Computed values

Mo₂W₂Se₇S [Cm], -1.5% uniaxial strain along [001]; HSE06+D3(BJ); calculated bandgap energy 1.39 eV
Pt₃Ni₂In [P4/mmm]; LDA; calculated bandgap energy 0.00 eV
V2NiPt2Pd [Pmm2]; HSE06; calculated bandgap energy 0.00 eV
InSnF₅ [Immm], +1.5% biaxial strain in the (001) plane, other dimensions held; r2SCAN; calculated bandgap energy 2.62 eV
Lu₂NiZn [Fm3̄m]; HISS; calculated bandgap energy 0.00 eV
NaAg₃Cl₃Br [P4/mmm]; DD-r2SCANH; calculated bandgap energy 3.25 eV
AlIn₃N₂PAs [P1], -3% uniaxial strain along [001], other dimensions held; M08-SO; calculated bandgap energy 3.02 eV
CuAu-ordered CuAlSe2 [P-4m2], +1.6% uniaxial strain along [110], other dimensions held; GW (G0W0 from HSE06); calculated bandgap energy 2.28 eV [experiment: unstrained CuAlSe2 (I-42d): band gap 2.5 eV (optical absorption and thermoreflectance)]
W2MoSnC4 [P3m1]; HSE12s+SOC; calculated bandgap energy 0.00 eV
CdZn3W4O16 [P2]; HSE06; calculated bandgap energy 4.41 eV
HfNbSi₂O₇ [C2]; r2SCAN; calculated bandgap energy 0.00 eV
GaAl₂As₂Bi [Cm], on the lattice of GaAl2As2Sb; r2SCAN; calculated bandgap energy 0.74 eV
InAl₃P₂As₂ [Cmm2]; GW (G0W0 from HSE06); calculated bandgap energy 2.09 eV
Pb₄CdS₅ [R3̄m]; B1WC; calculated bandgap energy 0.99 eV
Al₂SSe₂ [Cc], on the lattice of Ga2SSe2; optB88-vdW; calculated bandgap energy 2.57 eV
SnSi₅C₆ [C222]; HLE16; calculated bandgap energy 2.05 eV
Li₂AcAlTe₃S [Cm]; HSE06; calculated bandgap energy 2.23 eV
LaAuSi₂ [R3̄m]; LDA; calculated bandgap energy 0.00 eV
SnB₂O₃F₂ [P31m]; HSE06; calculated bandgap energy 5.81 eV [experiment: band gap 5.1 eV (powder, UV-vis reflectance)]
CdCaTe₂ [P4/mmm]; HISS; calculated bandgap energy 0.00 eV
NbPt₂S₅Se [P3m1]; PBEsol+DMFT; calculated bandgap energy 0.00 eV
Hg3SSe2 [Cc]; rVV10; calculated bandgap energy 0.00 eV
Zn₂AlNO₂ [Cmc2₁]; sX-LDA; calculated bandgap energy 3.12 eV
Li₃NbSe₂Te₂ [Cmm2]; HISS; calculated bandgap energy 2.77 eV
Al₄N₃P [Cm]; r2SCAN; calculated bandgap energy 0.78 eV
Mo₂ReSSe₅ [Cm], -0.8% biaxial strain in the (001) plane; HISS+SOC; calculated bandgap energy 0.00 eV
Sb2Se2Te [R-3m]; r2SCAN+D3(BJ); calculated bandgap energy 0.50 eV
zinc-blende boron nitride, +2.4% uniaxial strain along [001], other dimensions held; PBEsol; calculated bandgap energy 4.06 eV [experiment: unstrained BN (cubic, F-43m): band gap 6.4 eV]
wolframite indium niobate; GW (G0W0 from r2SCAN); calculated bandgap energy 4.83 eV
ScAg₅ [P6̄2m]; r2SCAN+SOC; calculated bandgap energy 0.00 eV
Ta₄V₃ [P6/mmm]; r2SCAN+SOC; calculated bandgap energy 0.00 eV
FrHO [Cmc21]; HSE06; calculated bandgap energy 4.45 eV